LDA gives L12 Ni3Si a volume per atom of 10 Å³ per atom.
Experimentally, unstrained AgInO2 (3-layer polytype, R-3m) has a smallest direct gap of 3.0 eV (powder, diffuse reflectance). WC predicts that delafossite AgInO2 [No. 166] (+2% uniaxial strain along [11-20]) has a theoretical smallest direct gap of 1.008 eV.
GGA-PBEsol gives TaN [No. 221] (on the lattice of WN) a N(E) within ~0.2 eV of EF of 0.674 states/eV per atom, an intraband plasma frequency ωp (isotropic average) of 5.394 eV and an orientationally averaged ρλ figure of merit of 7.496 10⁻¹⁶ Ω m².
r2SCAN+D3(BJ) gives GaAl2N3 [No. 44] (at 20 GPa) (remark: without LO-TO splitting) a top zone-centre optical mode of 826 cm^-1.
HSE06 predicts that BaTa2P2 [No. 139] (on the lattice of BaV2P2) has a N(E) within ~0.2 eV of EF of 0.297 states/eV per atom.
optB88-vdW gives Cd2SnO4 [No. 12] a harmonic mean of the directional hole effective masses of 1.486 m_e.
SevenNet-l3i5 (machine-learned potential) predicts that Ag2CuSn [No. 38] has a min. optical phonon freq. at Γ (imag. as negative) of -29.73 cm^-1.
MACE-MPA-0 (machine-learned potential) gives SrPdP [No. 187] a volume per atom of 22 Å³ per atom.
DD-RSH-CAM predicts that MnTiF6 [Fm-3m] (+2% uniaxial strain along [111], other dimensions held) has a net spin moment of 0.6 Bohr magnetons per atom.
GGA-PBEsol predicts that Pt5Sn [P-62m] has a single-crystal elastic constant C33 of 332.5 GPa, a single-crystal elastic constant C44 of 33.08 GPa, a ν (Hill average) of 0.405, an aggregate compressional wave velocity VP of 4.025 km s⁻¹, a transverse elastic wave velocity in the polycrystal of 1.607 km s⁻¹ and a θD from the mean sound velocity of 216.2 K.
GW (G0W0 from r2SCAN) gives MgHg3Se4 [No. 215] a theoretical smallest direct gap of 0.628 eV.
LDA gives Sc3In3Al2N8 [No. 10] (-3% uniaxial strain along [010]) a theoretical band gap Eg of 1.7 eV.
MS0 gives Ti2TaVC4 [No. 10] a N(E) within ~0.2 eV of EF of 0.345 states/eV per atom.
HSE06 predicts that Cu2NbAs2 [No. 164] has a single-crystal elastic constant C33 of 178.0 GPa, a single-crystal elastic constant C44 of 61.33 GPa, a ν (Hill average) of 0.350, an aggregate compressional wave velocity VP of 4.956 km s⁻¹, a transverse elastic wave velocity in the polycrystal of 2.379 km s⁻¹ and a θD from the mean sound velocity of 314.3 K.
HSE06 gives HfV3Si2C6 [No. 156] a single-crystal elastic constant C33 of 363.2 GPa, a single-crystal elastic constant C44 of 48.35 GPa, a ν (Hill average) of 0.328, an aggregate compressional wave velocity VP of 7.586 km s⁻¹, a transverse elastic wave velocity in the polycrystal of 3.840 km s⁻¹ and a θD from the mean sound velocity of 565.9 K.
HSE06 gives Y4RuCo [No. 97] a min. optical phonon freq. at Γ (imag. as negative) of 59.89 cm^-1.
LAK predicts that Pb3Sn3S2Se4 [No. 164] (+2.25% uniaxial strain along [1-100]) (remark: doubtful: the gap is so narrow that the bands may be crossed or inverted) has a theoretical band gap Eg of 0.1 eV.
GGA-PBEsol gives Rh2CuTi3 [Cmmm] (on the lattice of Rh2CuAl3) a min. optical phonon freq. at Γ (imag. as negative) of -86.32 cm^-1.
r2SCAN+rVV10 predicts that Zr3PtS3Se5 [P3m1] has a CBM effective mass of 0.63 m_e.
HSE06 predicts that RuAsTe [No. 14] (remark: without LO-TO splitting) has a top zone-centre optical mode of 312 cm^-1.
LDA gives Sb2ScAlO6 [No. 160] a bulk modulus B of 110 GPa.
WC predicts that CsRbCa2Bi2 [No. 99] (remark: doubtful) has a harmonic mean of the directional hole effective masses of 2.412 m_e.
SOGGA11-X gives RbHgScF6 [No. 149] (+2.4% uniaxial strain along [11-20]) a theoretical band gap Eg of 7.7 eV.
PET-MAD-S 1.6+D3(BJ) (machine-learned potential) predicts that ScHAt2 [No. 194] (on the lattice of YHAt2) has a min. optical phonon freq. at Γ (imag. as negative) of 10.82 cm^-1.
rigid-ion Morse (force field) predicts that CaGe4O9 [No. 5] (+0.5% biaxial strain in the (010) plane) has a volume per atom of 13 Å³ per atom.
HSEsol predicts that Al4Sb3As [No. 166] (at 6 GPa) has a theoretical band gap Eg of 0.0 eV.
PET-MAD-S 1.6 (machine-learned potential) predicts that WMo2C3 [No. 8] has a volume per atom of 10 Å³ per atom.
DD-r2SCANH+SOC gives Ba2TiPtO6 [Fm-3m] (on the lattice of Ba2ZrPtO6) a theoretical smallest direct gap of 2.117 eV.
GGA-PBEsol gives Ti2NbSi2 [No. 127] (-1.5% uniaxial strain along [110]) a N(E) within ~0.2 eV of EF of 0.466 states/eV per atom, an E(ε) − E(0) of 3.149 meV atom⁻¹ and a tension-positive uniaxial stress of -4.411 GPa.
r²SCAN predicts that Pt3Ni2Cu [No. 123] (remark: doubtful; without LO-TO splitting) has a top zone-centre optical mode of 245 cm^-1.
GGA-PBEsol gives HfGeSe [No. 129] a single-crystal elastic constant C44 of 85.19 GPa, a ν (Hill average) of 0.234, an aggregate compressional wave velocity VP of 4.786 km s⁻¹, a transverse elastic wave velocity in the polycrystal of 2.819 km s⁻¹ and a θD from the mean sound velocity of 353.1 K.
r²SCAN gives Al2AsSb [No. 31] (at 4.5 GPa) a volume per atom of 24 Å³ per atom.